Formula	Space group	System	Functional	Remark	Result	measured
Hf₄TlPbB₆	P3m1, no. 156	-	r2SCAN meta-GGA	-	magnetic moment 0.00 μB/atom	-
gallium(III) telluride	Imm2, no. 44	-	r2SCAN meta-GGA	-	bulk modulus K 26 GPa	-
Li15Mg3N7	P3m1	-	r2SCAN meta-GGA	-	calculated density 1.73 g/cm3; formation energy ΔEcp relative to the most competing phases 22 meV per atom; atomization energy per atom 3.03 eV per atom	-
ordered Mg₀.₇₅Cd₀.₂₅Te	P-43m, no. 215	-	HSE06 hybrid DFT	-	computed Eg^dir 2.75 eV; computed Eg^SOC 2.47 eV	Mg0.75Cd0.25Te (alloy, F-43m): band gap 2.8 eV (film)
BaSr3Ga2Nb2O12	P42/mcm	(001) surface	r2SCAN meta-GGA	-	surface formation energy 1.25 J m⁻²	-
Hf₄N	P-3m1, no. 164	-	r2SCAN meta-GGA	-	magnetic moment 0.00 μB/atom	-
bismuth orthoborate	P2₁3, no. 198	-	r2SCAN meta-GGA	-	computed Eg^dir 3.87 eV	-
As2S9	P321	-	r2SCAN+rVV10	-	magnetic moment 0.00 μB/atom	-
Ni₂Pd₅	P-3, no. 147	-	r2SCAN meta-GGA	-	maximum on-site magnetic moment 1.19 Bohr magnetons; magnetization 0.00 T; abs(P(EF)) 0.00 %; ferromagnetic stabilization energy relative to the lowest competing magnetic order -5 meV per magnetic atom	-
ε-indium monoselenide	-	-	DD-r2SCANH with spin-orbit coupling	-	bandgap difference (lowest direct − fundamental, DD-r2SCANH) 0.00 eV	-
Cu₆Ge₅O₁₄(CO₄)	P1, no. 1	-	r2SCAN+U	-	calculated density 3.60 g/cm3; formation energy ΔEcp relative to the most competing phases 94 meV per atom	-
Tl4Ti3S14	C2/c	-	r2SCAN+rVV10	-	bulk modulus K 27 GPa	-
Al₁₅CrN₁₆	P3m1, no. 156	-	r2SCAN meta-GGA	-	ΔEf -1.53 eV per atom	-
Rb2Ti2O5	C2/m	-	r2SCAN meta-GGA	-	ΔEf -2.90 eV per atom	-
Y₁₂Hf₁₁WN₂₄	P-3m1, no. 164	-	r2SCAN meta-GGA	the magnetic order is undecided	magnetic moment 0.01 μB/atom	-
SrZn₅ (11-20)	P6/mmm, no. 191	-	r2SCAN meta-GGA	-	surface formation energy 0.93 J m⁻²	-